Crystal, Space group, Case, Functional, Calculated Eg [eV], lab value
HfZr3SnO10, R3m, -, BEEF-vdW, 3.01, -
beta-GaSe, "P6_3/mmc, no. 194", [0001] axis strained uniaxially by +0.5%, HSE06+D3, 1.96, unstrained GaSe (P63/mmc): band gap = 2.0 eV
O4Tl3V, "Imm2, no. 44", -, DFT (PBEsol), 2.29, -
CoW5, "Cmmm, no. 65", -, PBEsol+DMFT, 0.00, -